First-principles data

Co4N (Pm-3m), -1% uniaxial strain along [111] by r²SCAN (remark: without LO-TO splitting) → top optical phonon 666 cm⁻¹
hexagonal InGaO₃ (P6₃/mmc), -2.25% axial strain in the [112̄0] direction by r²SCAN → lattice constant c 12.12 Å, density 6.763 g/cm³, mean distance to the nearest neighbour 1.981 Å, shortest distance from In to its first shell of neighbours 2.174 Å, longest distance from In to its first shell of neighbours 2.200 Å, mean transverse strain 0.769 % [observed: unstrained InGaO3 (P63/mmc): a = 3.31, c = 12.039 Å (diffraction)]
La₂CCl₂ (P3̄m1) by rVV10 → density 4.563 g/cm³, mean distance to the nearest neighbour 2.830 Å, lattice constant a 4.038 Å, lattice constant c 9.294 Å, mean distance from the La site to its 6 nearest neighbours 2.848 Å
MoTi₃CN (Amm2) by HISS → volume 12.2 Å³ per atom